DFT-r2SCAN gives gallium tantalate [Pbcn, orthorhombic] a cell length a of 4.504 Å, a unit-cell edge length b of 11.59 Å and a c of 4.851 Å.
DFT-PBEsol gives BNiRh2Y [P2/m, monoclinic] a cell length a of 3.957 Å, a unit-cell edge length b of 4.152 Å and a c of 4.152 Å.
In experiments on IrAsTe (pyrite-type derivative), the density is 11.19 g/cm³ (298 K, X-ray density). DFT-HSE06 predicts that IrAsTe [Pca21] has a cell length a of 6.169 Å, a unit-cell edge length b of 6.177 Å, a c of 6.169 Å, a mass density of 11.15 g/cm3, an average distance from each atom to its closest neighbor of 2.524 Å and a shortest nearest-neighbor distance of 2.486 Å.
DFT-r2SCAN predicts that gallium incorporated on the silicon sublattice in Hf3Si2 [P4/mbm, tetragonal] (1 out of 12) has a cell length a of 7.027 Å, a c of 3.647 Å, an average distance from the impurity site to the 9 nearest atoms of 2.762 Å and an atomic volume change ΔΩ/Ω0 of 0.381 %.
DFT-PBEsol predicts that silicon incorporated on the gallium sublattice in FeGaMnRu [R3m, rhombohedral] (1 out of 8) has a cell length a of 4.081 Å, a c of 9.978 Å, an average distance from the impurity site to the 8 nearest atoms of 2.445 Å and an atomic volume change ΔΩ/Ω0 of -0.477 %.
DFT-PBEsol gives yttrium incorporated on the lanthanum sublattice (12-fold site) in CuLa3 [P4/mmm, tetragonal] (1 out of 24) a cell length a of 3.625 Å and a c of 8.562 Å.
DFT-r2SCAN gives Ca substituting for Ba (12-fold site) in BaGe3 [I4/mmm] (1 in 8) a cell length a of 7.925 Å, a c of 12.60 Å, an average distance from the impurity site to the 12 nearest atoms of 3.351 Å and an atomic volume change ΔΩ/Ω0 of 1.123 %.
DFT-r2SCAN predicts that La2ScTe6Y3 [P-1, triclinic] has a cell length a of 4.384 Å, a unit-cell edge length b of 8.873 Å and a c of 9.864 Å.
rev-vdW-DF2 predicts that iron incorporated on the titanium sublattice in 1T-titanium diselenide [P-3m1, trigonal] (1 out of 9) has a cell length a of 3.488 Å, a c of 6.008 Å, an average distance from the impurity site to the 6 nearest atoms of 2.464 Å and an atomic volume change ΔΩ/Ω0 of -1.528 %.
DFT-r2SCAN predicts that Nb substituting for Ti in Ti2V3Fe [R-3m] (12.5% Nb) has a cell length a of 5.020 Å, a c of 11.60 Å, an average distance from the impurity site to the 16 nearest atoms of 2.928 Å and an atomic volume change ΔΩ/Ω0 of 0.343 %.
DFT-r2SCAN gives iodine incorporated on the chlorine sublattice (next to 1 Au) in double perovskite AgAuCl6Cs2 [I4/mmm, tetragonal] (1 out of 18) a cell length a of 7.372 Å, a c of 11.21 Å and an atomic volume change ΔΩ/Ω0 of 2.919 %.
DFT-r2SCAN predicts that strontium incorporated on the yttrium sublattice (15-fold site) in Sn3Y5 [P63/mcm, hexagonal] (1 out of 20) has a cell length a of 8.977 Å, a c of 6.645 Å, an average distance from the impurity site to the 15 nearest atoms of 3.734 Å and an atomic volume change ΔΩ/Ω0 of 1.306 %.
Measurements on CsAgC2 (P42/mmc) find a = 5.247 Å. DFT-HSE06 predicts that CsAgC2 [P42/mmc] has a cell length a of 5.294 Å and a c of 8.965 Å.
DFT-r2SCAN predicts that AsCs2Tl [P21/m, monoclinic] has a cell length a of 8.269 Å, a unit-cell edge length b of 5.095 Å, a c of 8.507 Å and a lattice parameter β (conventional cell) of 112.0 °.
DFT-PBEsol predicts that a (100) slab of AuNiPdTi (around 8 Å in thickness) has a cell length a of 3.837 Å, a unit-cell edge length b of 7.659 Å, an average distance from each atom to its closest neighbor of 2.604 Å and a z_max − z_min of the atomic positions of 6.031 Å.
DFT-r2SCAN gives tellurium incorporated on the phosphorus sublattice (next to 4 Ga) in Al4Ga2N3P3 [P3m1, trigonal] (1 out of 12) a cell length a of 3.530 Å, a c of 17.17 Å, an average distance from the impurity site to the 4 nearest atoms of 2.554 Å and an atomic volume change ΔΩ/Ω0 of 1.965 %.